K3TaS2Se2 [Fmm2]
functional: r²SCAN
ρ_calc: 3.464 g/cm^3
average nearest-neighbor distance ⟨dNN⟩: 2.650 Å
lattice parameter along the a axis: 10.16 Å
b-axis length: 12.07 Å
cell length c: 8.130 Å
average of the 6 shortest interatomic distances from the K site: 3.351 Å

ordered Mg0.2Cd0.4Zn0.4Te [R3m]
functional: evGW0@r²SCAN
calculated bandgap energy: 2.00 eV

Ca5NbO6 [C2/m]
functional: r²SCAN+D3(BJ)-ATM
formation energy: -2.90 eV atom⁻¹

ScZrSi4 [F-43m]
functional: PBEsol
lowest zone-center optical phonon frequency (negative if imaginary): 128.0 cm-1

BiSO3F [P2_1/m]
functional: HSE06
remark: without LO-TO splitting
highest Γ-point phonon frequency: 999 cm-1

SnFBr [C2/m], P = 6 GPa
functional: DD-PBE0
calculated Eg^dir: 2.976 eV

Co9Al2Ga [Immm]
functional: r²SCAN
mean atomic volume: 11.4 A^3/atom

Ti4Cr [I4/m], ε_biax = +3% in the (001) plane, all other strains zero
functional: HSE06
density of states within about 0.2 eV of the Fermi energy: 0.667 states/eV per atom
strain energy: 24.89 meV per atom
half-trace of the in-plane stress tensor (compression negative): 7.891 GPa

ordered In0.75Al0.25P0.25As0.75 [R3m]
functional: r²SCAN
lowest zone-center optical phonon frequency (negative if imaginary): 38.86 cm-1

BaInGa3 [I-4m2], (001) biaxial strain, ε = +1%
functional: r²SCAN-L
calculated bandgap energy: 0.00 eV

BaGeP2 [I-42d]
functional: r²SCAN
me*: 0.36 m_e

YAgF4 [P4/mmm]
functional: PBEsol
elastic stiffness coefficient c33: 123.7 GPa
elastic stiffness coefficient c44: 16.72 GPa
median optical transition energy: 11.10 eV
polycrystalline Poisson's ratio ν (Hill average): 0.349
polycrystalline longitudinal sound velocity: 4.845 km/s
transverse sound velocity vt of the polycrystalline aggregate: 2.331 km/s

Mg2PbSiBi4 [I-4]
functional: PET-OMat-S (machine-learned potential)
bulk modulus B: 30 GPa

ordered Ga0.5Al0.5BN2 [R3m], P = 3 GPa
functional: PET-OMAD-S (machine-learned potential)
mean atomic volume: 8.3 A^3/atom

Sr2Cu2InSi [P4mm]
functional: PBEsol
bulk resistivity at room temperature: 34.6 uOhm cm

rhombohedral trinickel disulphide
functional: LDA
formation energy: -0.56 eV atom⁻¹
observed: formation enthalpy = -216 kJ/mol (298.15 K, high-temperature oxide-melt solution calorimetry)